Calculated properties

Measurements on GeP (C2/m) find a volume of 20.75 Å³/atom (90 K, diffraction). At the rev-vdW-DF2 level, GeP in R3m shows an atomic volume of 22 A^3/atom.
According to rev-vdW-DF2, MgLa₂ in Cmcm has an atomic volume of 34 A^3/atom.
According to LC-ωPBE, Ca6SnO8 in Fm-3m (on the lattice of Cd6SnO8) has a calculated Eg^dir of 10.52 eV.
At the PET-OMAD-S (machine-learned potential) level, TiSi₂C₃ in P3m1 shows a GH of 86.14 GPa, a VRH Young's modulus of 224.4 GPa, an elastic tensor component C11 of 363.5 GPa, an elastic tensor component C12 of 106.3 GPa, an elastic tensor component C13 of 90.14 GPa and an elastic tensor component C33 of 404.1 GPa.
According to LC-ωPBE, KAlTe2 in C2/c has a calculated Eg^dir of 7.805 eV.
According to HSEsol+SOC, TiW2Al2 in P4/mbm has an atomic volume of 15 A^3/atom.
According to vdW-DF-cx, B2 RuAl (-1.5% uniaxial deformation along [111]) has a bulk resistivity × MFP, basal plane of 5.556 10⁻¹⁶ Ω m², an out-of-plane (c-axis) ρλ product of 5.478 10⁻¹⁶ Ω m², an elastic strain energy of 3.343 meV per atom and a uniaxial stress (tension positive) of -5.493 GPa.
At the DFT-LDA level, SrAu₂AgGe in Imm2 (remark: doubtful: it includes the strain energy of another functional's geometry) shows an enthalpy of formation of -0.4 eV per atom.
According to r²SCAN, IrAsTe in Pmn2₁ (+1% (100) biaxial strain) has an atomic volume of 21 A^3/atom.
At the GFN1-xTB (tight binding) level, InGa₄P₂As₃ in R3m shows an elastic tensor component C44 of 26.63 GPa, a VRH Poisson's ratio of 0.293, an empirically predicted hardness HV of 4.653 GPa, an isotropic aggregate VP of 4.688 km/s, a transverse sound velocity vt of the polycrystalline aggregate of 2.538 km/s and a θD from elastic constants of 293.9 K.
According to GGA-PBEsol, TaZrMo₂P₄ in Pmm2 has a K0 of 201 GPa.
According to MACE-MPA-0 (machine-learned potential), Mg2Hf2Ti in I4/mmm has an elastic tensor component C44 of 54.13 GPa, a VRH Poisson's ratio of 0.287, an isotropic aggregate VP of 3.938 km/s, a transverse sound velocity vt of the polycrystalline aggregate of 2.154 km/s and a θD from elastic constants of 258.6 K.
According to GGA-PBEsol, Ba₂BiO₆ in Fm3̄m has a minimum optical phonon frequency ω_min at the Γ point (imaginary modes negative) of 95.47 1/cm.
According to r²SCAN, BeZn₂SeTeS in Cm (remark: without LO-TO splitting) has a top zone-centre optical mode of 528 1/cm.
According to r²SCAN, Hf₂TiN in Cmmm has an electronic density of states near the Fermi level (within about 0.2 eV) of 0.583 states/eV per atom, an average electron speed at the Fermi level of 3.219 10⁵ m/s, a direction-averaged Drude plasma frequency of 3.561 eV and a direction-averaged ρλ of 15.13 10⁻¹⁶ Ω m².
When unstrained VRu (Pm-3m) is measured, the volume is 13.37 Å³/atom (diffraction). According to SevenNet-l3i5 (machine-learned potential), B2 VRu in Pm3̄m (+1.5% (110) biaxial strain) has an atomic volume of 14 A^3/atom.
According to GGA-PBEsol, MgGaInSe₂Te₂ in C2 has a K0 of 30 GPa.
According to PET-OMAD-S (machine-learned potential), Sc₄SiSe₃ in I4/mmm (-1% uniaxial deformation along [100]) has an elastic strain energy of 1.342 meV per atom and a uniaxial stress (tension positive) of -2.221 GPa.
According to GGA-PBEsol, CsLaTl₂I₆ in R3 has an atomic volume of 49 A^3/atom.
At the SevenNet-0 (machine-learned potential) level, K₂AuCoO₄ in Pm shows an atomic volume of 20 A^3/atom.
According to GGA-PBEsol, NbWB2 in Amm2 has an EPC constant λ of 0.530 and an electron MFP at 300 K of 7.776 nm.
According to GGA-PBEsol, HfNbRuZn in I4/mmm (remark: without LO-TO splitting) has a top zone-centre optical mode of 217 1/cm.
At the AM05 level, Ca₂AgPt₃ in R3̄m shows a calculated bandgap energy of 0.0 eV.
According to rVV10, AlTeAt in P1̄ has a maximum zone-centre phonon frequency ω_max of the modelled cell of 354.0 1/cm.
At the MACE-MPA-0 (machine-learned potential) level, Ga3B4P7 in I-4m2 (-2% biaxial strain in the (100) plane) shows a minimum optical phonon frequency ω_min at the Γ point (imaginary modes negative) of 69.11 1/cm.
According to HISS+SOC, PdTe5 in P2/m has a calculated bandgap energy of 0.0 eV.
According to GGA-PBEsol, In₅GaP₄Bi₂ in P3m1 has a K0 of 52 GPa.
According to r2SCAN-L, B2 NiMn in Pm3̄m (-0.8% uniaxial deformation along [110]) has a magnetic moment per atom of 2.3 μB per atom.
According to r²SCAN, MgZn3Te2SSe in Amm2 has a mh* (harmonic average over directions) of 0.309 m0, a maximum zone-centre phonon frequency ω_max of the modelled cell of 346.2 1/cm and a ΔE_mix vs. Amm2 MgZn₃S₃Se and Amm2 MgZn₃Te₃Se of -2.293 meV per atom.
At the DFT-LDA level, Mg₂AgGaSe₄ in I4̄2m (remark: doubtful: it includes the strain energy of another functional's geometry) shows an enthalpy of formation of -0.8 eV per atom.
At the HSE level, NaLi₂BiI₆ in R3 shows a minimum optical phonon frequency ω_min at the Γ point (imaginary modes negative) of 34.74 1/cm.
According to evGW0@PBEsol, CdMgZn₂Te₄ in I4̄ has a calculated bandgap energy of 2.3 eV.